Within r²SCAN+U, tetragonal CaMn4O5 (calcium manganese oxide) (space group I-4, #82) is found to have a calculated lowest direct bandgap of 1.54 eV.
Within HSE06, WO3 (space group I23) is found to have a calculated band-gap energy of 3.04 eV. Experimentally, WO3 (P21/c) has a band gap of 2.7 eV (n-type).
tetragonal NaLiBe2N2 (sodium lithium beryllium nitride) (space group I4/mcm, #140) was studied in r²SCAN+rVV10, where its shear modulus μ equals 42 GPa and its E equals 111 GPa.
Within r²SCAN+U, Co2(SO4)2(OH)·H2O (space group P1) is found to have a volume per atom of 10.1 Å3/atom.
Within HSE06, Cs3As11 (space group C2) is found to have a calculated band-gap energy of 1.83 eV.
tetragonal Mn2TlSbTe (space group P4mm, #99) was studied in r2SCAN, where its largest atomic magnetic moment equals 4.17 μB, its saturation magnetisation μ_0M_s equals 0.00 T and its E(lowest non-FM order) − E(FM) equals -331 meV per magnetic atom.
orthorhombic Pb3Cl5F (space group Imm2, #44) was studied in HSE06, where its formation energy from the elements equals -1.40 eV per atom.
triclinic TlAl2TeBr5 (space group P-1, #2) was studied in HSEsol, where its volume per atom equals 35.5 Å3/atom.
tetragonal CsReCl4 (cesium rhenium chloride) (space group P4/mmm, #123) was studied in r²SCAN+rVV10, where its density equals 3.33 g/cm3, its ΔE vs. competing phases equals 108 meV atom⁻¹ and its cohesive energy (E_coh) equals 3.72 eV per atom.
orthorhombic AlCrO4 (aluminum chromium oxide) (space group Cmcm, #63) was studied in r²SCAN+U, where its formation energy from the elements equals -2.33 eV per atom.
triclinic CoNbF6 (cobalt niobium fluoride) (space group P-1, #2) was studied in r²SCAN+U, where its largest atomic magnetic moment equals 2.62 μB, its saturation magnetisation μ_0M_s equals 0.00 T and its E(lowest non-FM order) − E(FM) equals -2 meV per magnetic atom.
cubic Fe6Ni2C (iron nickel carbide) (space group Fm-3m, #225) was studied in r2SCAN, where its net magnetization equals 1.86 μ_B/atom.
Na2UO4 (space group Cmmm) was studied in DD-r²SCANH with spin-orbit coupling, where its difference between the lowest direct and fundamental band gaps (E_dir − Eg) in DD-r2SCANH equals 0.00 eV.
Within r²SCAN+rVV10, hexagonal Th2FeP2 (thorium iron phosphide) (space group P63/mmc, #194) is found to have a volume per atom of 21.0 Å3/atom.
Ti3Ni3SiP2 (space group P-62m) was studied in r2SCAN, where its formation energy from the elements equals -1.03 eV per atom.
Sb2(SO4)3 (space group C2) was studied in r²SCAN+rVV10, where its volume per atom equals 14.4 Å3/atom. In experiments on Sb2(SO4)3 (P21/c), the volume is 12.96 Å³/atom (diffraction).
CsAgRu2O6 (space group P-31m) was studied in r²SCAN+rVV10, where its volume per atom equals 16.7 Å3/atom.
Within r²SCAN+U, Mn2Fe3VO8 (space group C2/m) is found to have a formation energy from the elements of -1.60 eV per atom.
Within r2SCAN, monoclinic SrMn3O6 (strontium manganese oxide) (space group C2, #5) is found to have a formation energy from the elements of -2.33 eV per atom.
Within PBEsol, tetragonal LiAcZrO4 (lithium actinium zirconium oxide) (space group P4/nmm, #129) is found to have a density of 6.55 g/cm3.
Within r2SCAN, triclinic NaF2(BF4) (space group P-1, #2) is found to have an ion-clamped dielectric constant (r²SCAN) of 1.74.
Cs3NaPd2H4 (space group Cmcm) was studied in r2SCAN, where its net magnetization equals 0.00 μ_B/atom.
rhombohedral FePt(CN)2 (space group R-3m, #166) was studied in r2SCAN, where its volume per atom equals 11.5 Å3/atom.
Within r²SCAN+rVV10, orthorhombic CsKAgSb (cesium potassium silver antimonide) (space group Pbcm, #57) is found to have a formation energy from the elements of -0.49 eV per atom.
Within DD-r²SCANH with spin-orbit coupling, rhombohedral LuYCl6 (lutetium yttrium chloride) (space group R3, #146) is found to have a calculated band-gap energy of 7.97 eV.
Within r²SCAN+rVV10, orthorhombic LuYAg2Se4 (lutetium yttrium silver selenide) (space group Imma, #74) is found to have a net magnetization of 0.00 μ_B/atom.
Within r²SCAN+rVV10, Pa3Ir3Sb4 (space group I-43d) is found to have a density of 13.15 g/cm3, a ΔE vs. competing phases of -161 meV atom⁻¹ and a cohesive energy (E_coh) of 6.35 eV per atom.
orthorhombic Y3ScO4Br4 (space group Amm2, #38) was studied in HSE06, where its calculated lowest direct bandgap equals 5.39 eV.
cubic Ca3AsCl3 (space group Pm-3m, #221) was studied in r2SCAN, where its volume per atom equals 27.1 Å3/atom.
Within r²SCAN+U, monoclinic MnClF (space group P21/c, #14) is found to have a net magnetization of 0.00 μ_B/atom.
Within DD-RSH-CAM with spin-orbit coupling, hexagonal KCdAs (potassium cadmium arsenide) (space group P63/mmc, #194) is found to have a calculated band-gap energy of 0.56 eV.
orthorhombic silver(I) tungstate (space group Fmm2, #42) was studied in HSE06, where its calculated lowest direct bandgap equals 2.47 eV, its density equals 7.62 g/cm3 and its ΔE vs. competing phases equals 85 meV atom⁻¹. As measured, Ag2WO4 (Fd-3m) has a band gap of 3.21 eV (powder, diffuse reflectance). As measured, Ag2WO4 (high-temperature, Pnn2) has a density of 7.88 g/cm³.